GFN1-xTB (tight binding) gives SnGeSi14 (P-42m) (remark: without LO-TO splitting) a highest phonon wavenumber at q = 0 (without LO–TO splitting) of 461 cm^-1. TPSS gives cotunnite-type SrH2 (Pnma) an electron band mass of 0.62 m_e. MACE-MPA-0+D3(BJ) (machine-learned potential) predicts that CdS (P63/mmc) (under uniaxial strain of -1% in the [11-20] direction) has a mean atomic volume of 20.1 Å^3/atom. When unstrained CdS (F-43m) is measured, the volume is 24.81 Å³/atom (diffraction). DFT (PBE) predicts that BaAg2Se2 (I4/mmm) has a mean atomic volume of 25.5 Å^3/atom. WC predicts that MoNi (P4/mmm) (ε_biax = +1.6% in the (001) plane) has a mean density of states in a window of roughly ±0.2 eV centred on EF of 1.042 states/eV per atom and a Fermi-surface average of vF of 3.872 10⁵ m/s. DFT (PBEsol) gives YTaO4 (Cmmm) (remark: doubtful) an electron band mass of 0.85 m_e. DFT (PBE) predicts that In3GaAl2P6 (P3m1) (remark: doubtful: it includes the strain energy of another functional's geometry) has a heat of formation of -0.37 eV atom⁻¹. MS2 predicts that a 2D slab of TaSnS3Se (biaxial strain ε∥ = +2%) has a mean density of states in a window of roughly ±0.2 eV centred on EF of 0.353 states/eV per atom.